HSE06 run on CaWO4 (space group I41/a), Sb substituting for W, 12.5% Sb finished: computed widest gap near the Fermi level = 5.170 eV, computed gap between filled and empty levels = 0.000 eV, net spin moment of the cell = 1 μB, largest spin moment on one atom = 0.115 μB
HSE06 run on sillimanite (Al2SiO5) (space group Pnma), Zn substituting for Si, 1 in 4 finished: computed widest gap near the Fermi level = 4.343 eV, computed gap between filled and empty levels = 0.393 eV, net spin moment of the cell = 2 μB, largest spin moment on one atom = 0.801 μB; vs measured: undoped Al2SiO5 (Pnma): band gap = 9.1 eV (single crystal, XPS valence edge plus core-level electron energy loss onset)
HSE06 run on AcHgO6I (space group P312), neutral H interstitial, 27-atom cell finished: computed widest gap near the Fermi level = 1.653 eV, computed gap between filled and empty levels = 1.221 eV, net spin moment of the cell = 1 μB, largest spin moment on one atom = 0.193 μB
HSE06 run on cinnabar-type HgSe (space group P3221), Zr substituting for Hg, 1 in 12 finished: computed widest gap near the Fermi level = 0.247 eV, computed gap between filled and empty levels = 0.021 eV; vs measured: undoped HgSe (F-43m): band gap = 0.0 eV (zero-gap material)